{"formula": "monoclinic PdSi₁₅B₈P₈", "sg": "C2", "xc": "r2SCAN meta-GGA", "theoretical bandgap energy [eV]": 0.00}
{"formula": "tetragonal Ag₂MgSiS₄", "sg": "I4̄", "xc": "HSE06 hybrid DFT", "theoretical bandgap energy [eV]": 2.94}
{"formula": "MgZn3O4", "sg": "Cm", "xc": "an optimally tuned hybrid with spin-orbit coupling", "theoretical bandgap energy [eV]": 4.18, "observed": "Mg0.25Zn0.75O (alloy, wurtzite, P63mc): band gap = 3.8 eV (film, 300 K, optical absorption)"}
{"formula": "triclinic K₂Mo₂O₇", "sg": "P1̄", "xc": "HSE06 hybrid DFT", "theoretical bandgap energy [eV]": 5.06}
{"formula": "ZnSb4Te7", "sg": "P-3m1", "xc": "HSE06 hybrid DFT", "theoretical bandgap energy [eV]": 0.07}
{"formula": "rhombohedral Ca₆N₂Te₃", "sg": "R3̄c", "xc": "HSE06 hybrid DFT", "theoretical bandgap energy [eV]": 2.85}
{"formula": "monoclinic Rb₂Cd₂TeO₆", "sg": "C2/m", "xc": "HSE06 hybrid DFT", "theoretical bandgap energy [eV]": 3.33}
{"formula": "Rb2Ga4O7", "sg": "P-31m", "xc": "r2SCAN meta-GGA", "theoretical bandgap energy [eV]": 3.67}
{"formula": "orthorhombic BaNiF₄", "sg": "Cmc2₁", "xc": "r²SCAN+U", "theoretical bandgap energy [eV]": 5.00}
{"formula": "cubic NaCaMnH₆", "sg": "F4̄3m", "xc": "HSE06 hybrid DFT", "theoretical bandgap energy [eV]": 2.69}
{"formula": "ZnAlAsS", "sg": "R3m", "xc": "HSE06 hybrid DFT", "theoretical bandgap energy [eV]": 2.27}
{"formula": "Ge", "xc": "HSEsol", "theoretical bandgap energy [eV]": 0.78}
{"formula": "ordoñezite (ZnSb₂O₆)", "xc": "HSE06 hybrid DFT", "theoretical bandgap energy [eV]": 2.85, "observed": "band gap = 3.35 eV (powder, UV-vis diffuse reflectance)"}
{"formula": "monoclinic Mg₈Hg₈Cd₁₆OSe₃₁", "sg": "Cm", "xc": "HSEsol", "theoretical bandgap energy [eV]": 1.38}
{"formula": "triclinic V₂P₄S₁₃", "sg": "P1̄", "xc": "HSE06 hybrid DFT", "theoretical bandgap energy [eV]": 2.37}
{"formula": "crednerite CuMnO₂", "xc": "HSE06 hybrid DFT", "theoretical bandgap energy [eV]": 2.07}
{"formula": "tetragonal Fe₄Ni₅", "sg": "P4/mmm", "xc": "r2SCAN meta-GGA", "theoretical bandgap energy [eV]": 0.00}
{"formula": "MnGe2Se4", "sg": "Ama2", "xc": "HSE06 hybrid DFT", "theoretical bandgap energy [eV]": 1.75}
{"formula": "melilite-type Ca₂ZnGe₂O₇", "xc": "HSE06 hybrid DFT", "theoretical bandgap energy [eV]": 4.92}
{"formula": "TlCu2Te3", "sg": "Cc", "xc": "HSE06 hybrid DFT", "theoretical bandgap energy [eV]": 0.00}
{"formula": "KFeSiO4", "sg": "P31c", "xc": "HSE06 hybrid DFT", "theoretical bandgap energy [eV]": 4.68}
{"formula": "SrGe(BO3)2", "sg": "R-3", "xc": "DD-r²SCANH with spin-orbit coupling", "theoretical bandgap energy [eV]": 8.48}
{"formula": "monoclinic BiHg₄Se₂Cl₅", "sg": "P2₁/c", "xc": "HSE06 hybrid DFT", "theoretical bandgap energy [eV]": 3.06, "observed": "band gap = 2.53 eV (powder, diffuse reflectance)"}
{"formula": "rhombohedral Zn₇Ru(O₂)₈", "sg": "R3̄", "xc": "HSE06 hybrid DFT", "theoretical bandgap energy [eV]": 2.50}
{"formula": "monoclinic HgCd₂S₃", "sg": "Cc", "xc": "DD-r²SCANH with spin-orbit coupling", "theoretical bandgap energy [eV]": 1.79}
{"formula": "monoclinic K₃BP₂", "sg": "C2/c", "xc": "HSE06+D3", "theoretical bandgap energy [eV]": 2.45}
{"formula": "triclinic Ca₃Al₃N₅", "sg": "P1̄", "xc": "DD-RSH-CAM", "theoretical bandgap energy [eV]": 4.37}
{"formula": "Sr2La2O5", "sg": "Cmcm", "xc": "DD-r²SCANH with spin-orbit coupling", "theoretical bandgap energy [eV]": 5.56}
{"formula": "CuIn24Si11S36", "sg": "P1", "xc": "HSE06 hybrid DFT", "theoretical bandgap energy [eV]": 0.30}
{"formula": "tetragonal Sc₂PdAl₈", "sg": "P4/mmm", "xc": "DFT-LDA", "theoretical bandgap energy [eV]": 0.00}
{"formula": "triclinic Be₁₅VO₁₆", "sg": "P1", "xc": "HSE06 hybrid DFT", "theoretical bandgap energy [eV]": 3.15}
{"formula": "trigonal Rb₃ScV₂O₈", "sg": "P3̄m1", "xc": "HSE06 hybrid DFT", "theoretical bandgap energy [eV]": 4.72}